Calculated properties

| crystal | symmetry | case | theory | remark | result | lab value |
|---|---|---|---|---|---|---|
| Ag | No. 225 | -0.75% (001) biaxial strain | GGA-PBEsol | doubtful: the k-mesh, or the interpolation on it, may be too coarse | density 10.79 g cm⁻³; mean nearest-neighbour (NN) spacing 2.844 Å; minimum distance from Ag to its nearest neighbors 2.844 Å; strain along the (001) plane normal 1.244 % | unstrained Ag (cubic close-packed, Fm-3m): density 10.5 g/cm³ |
| RbN3 | P4/mmm | +3% biaxial strain in the (100) plane, other dimensions held | PBEsol0 | - | calculated bandgap 5.6 eV | - |
| CdSnS2 | No. 160 | - | PET-MAD-S 1.6 (machine-learned potential) | - | ΔEf -0.5 eV atom⁻¹ | - |
| cubic BAs | No. 216 | - | GGA-PBEsol | - | density 5.232 g cm⁻³; mean nearest-neighbour (NN) spacing 2.067 Å; length of lattice vector a 4.775 Å; mean distance between the boron site and the 4 closest atoms 2.067 Å | density 5.22 g/cm³ (zincblende, 300 K), a = 4.77 Å (zincblende) |
| Nb3Ir | Pm-3n | - | GGA-PBEsol | - | DOS near EF (about ±0.2 eV) 0.654 states/eV per atom; Voigt–Reuss–Hill shear modulus 109.0 GPa; Young's modulus (Voigt–Reuss–Hill average) 284.3 GPa; elastic tensor component C11 454.6 GPa; elastic tensor component C12 134.6 GPa; elastic tensor component C44 84.01 GPa | - |
| 2H-SiC | P63mc | -1.6% biaxial strain in the (11-20) plane | GGA-PBEsol | - | bulk modulus B0 246 GPa | unstrained SiC (zinc blende (3C, beta), F-43m): bulk modulus 225 GPa (quoted earlier experiment) |
| zircon-type LuVO4 | I41/amd | - | PET-OMAD-S (machine-learned potential) | - | elastic tensor component C44 29.74 GPa; ω_max(Γ) of the simulation cell 853.7 cm-1; VRH Poisson's ratio 0.309; longitudinal wave velocity of the polycrystalline aggregate 5.324 km s⁻¹; polycrystalline transverse sound velocity 2.797 km s⁻¹; ΘD (elastic) 397.3 K | - |
| Ta3VC4 | Cmmm | - | r²SCAN | - | lowest Γ-point phonon frequency excluding acoustic modes (imaginary reported as negative) -27.14 cm-1 | - |
| MgZnSSe | No. 156 | under an applied pressure of 1.5 GPa | GGA-PBEsol | - | reciprocal of the direction-averaged inverse hole effective mass 0.510 m_e | - |
| cubic antiperovskite Sr3NAs | - | - | GGA-PBEsol | - | calculated bandgap 0.3 eV | - |
| Al3NSb2 | I-4m2 | - | PW91 | - | cell volume per atom 22 A^3/atom | - |
| rock salt RbI | No. 225 | - | r²SCAN | - | reciprocal of the direction-averaged inverse hole effective mass 1.185 m_e | - |